{"formula": "MgAg2Al2", "sg": "C2/m", "xc": "PBEsol", "volume per atom [Å^3/atom]": 17.2}
{"formula": "Ga₂SbSe", "sg": "C2/m", "xc": "HSE06", "volume per atom [Å^3/atom]": 22.0}
{"formula": "Cu₂ZnSiS₂Te₂", "sg": "C2", "case": "+1.5% biaxial strain in the (001) plane", "xc": "SCAN+rVV10", "volume per atom [Å^3/atom]": 21.8}
{"formula": "Ir₅Ni", "sg": "P4/mmm", "case": "+2% biaxial strain in the (110) plane", "xc": "r2SCAN+SOC", "volume per atom [Å^3/atom]": 14.0}
{"formula": "ordered Mg₀.₅Zn₀.₅Ag", "sg": "Fm-3m", "xc": "OFR2", "volume per atom [Å^3/atom]": 16.2, "experimental value": "volume = 16.78 Å³/atom (diffraction)"}
{"formula": "fluorite-type CoSi₂", "sg": "Fm-3m", "case": "-1% biaxial strain in the (001) plane", "xc": "PBEsol", "volume per atom [Å^3/atom]": 12.4, "experimental value": "unstrained CoSi2 (Fm-3m): volume = 12.87 Å³/atom (diffraction)"}
{"formula": "Ga₇As₃Sb₄", "sg": "R3m", "xc": "PET-MAD-S 1.6+D3(BJ) (machine-learned potential)", "volume per atom [Å^3/atom]": 25.8}
{"formula": "ordered BeSe₀.₅Te₀.₅", "sg": "I-42d", "case": "+0.75% biaxial strain in the (100) plane", "xc": "GFN1-xTB (tight binding)", "volume per atom [Å^3/atom]": 19.4}
{"formula": "Ga₅Al₂P₃Sb₄", "sg": "R3m", "case": "-3% biaxial strain in the (0001) plane", "xc": "PBEsol", "volume per atom [Å^3/atom]": 23.8}
{"formula": "LaRh₂B₂N", "sg": "I4/mmm", "xc": "r2SCAN-L", "volume per atom [Å^3/atom]": 12.7}
{"formula": "N₂O", "sg": "Pnma", "case": "at 2 GPa", "xc": "r2SCAN+D3(BJ)", "volume per atom [Å^3/atom]": 12.8}
{"formula": "BaMg₂P₂", "sg": "Fddd", "xc": "r²SCAN", "volume per atom [Å^3/atom]": 25.3}
{"formula": "Cu₂InAlTe₄", "sg": "I-4", "xc": "PBEsol", "volume per atom [Å^3/atom]": 28.2}
{"formula": "ZrNbRu", "sg": "I4mm", "xc": "mBEEF", "volume per atom [Å^3/atom]": 17.5}
{"formula": "Rb₂GeF₄Br₂", "sg": "I4/mmm", "case": "+0.75% biaxial strain in the (100) plane", "xc": "PET-MAD-S 1.6+D3(BJ) (machine-learned potential)", "volume per atom [Å^3/atom]": 24.5}
{"formula": "Mg3ZnO4", "sg": "Pm-3m", "case": "-1% biaxial strain in the (001) plane", "xc": "LDA", "volume per atom [Å^3/atom]": 9.1}
{"formula": "In₅N₂PAs₂", "sg": "R3m", "xc": "PET-OMat-S (machine-learned potential)", "volume per atom [Å^3/atom]": 23.1}
{"formula": "ZrPtGe", "sg": "F-43m", "case": "at 6 GPa", "xc": "r²SCAN", "volume per atom [Å^3/atom]": 18.9, "experimental value": "ZrPtGe (Pnma) at ambient pressure: volume = 16.91 Å³/atom (295 K, diffraction)"}
{"formula": "CaTl₂SiSe₄", "sg": "I-42m", "xc": "PET-OMat-S (machine-learned potential)", "volume per atom [Å^3/atom]": 29.2}
{"formula": "pseudobrookite-type Al₂TiO₅", "case": "-2% uniaxial strain along [001]", "xc": "rigid-ion Morse (force field)", "remark": "doubtful: it relaxed to a cell whose proportions differ from the given one's by over 8%", "volume per atom [Å^3/atom]": 10.1}
{"formula": "MnTe", "sg": "Cmc2₁", "case": "+0.8% uniaxial strain along [100]", "xc": "r²SCAN", "volume per atom [Å^3/atom]": 31.6, "experimental value": "unstrained MnTe (P63/mmc): volume = 24.89 Å³/atom (diffraction)"}
{"formula": "La₄Y₂SnSiC₂", "sg": "I4/mmm", "xc": "vdW-DF3-opt1", "volume per atom [Å^3/atom]": 25.5}
{"formula": "InAlWO₆", "sg": "P-31c", "case": "+3% biaxial strain in the (0001) plane", "xc": "SCAN+rVV10", "volume per atom [Å^3/atom]": 11.2}
{"formula": "Ir₃In₂Al", "sg": "P4/mmm", "case": "+3.6% biaxial strain in the (001) plane", "xc": "r²SCAN", "volume per atom [Å^3/atom]": 16.0}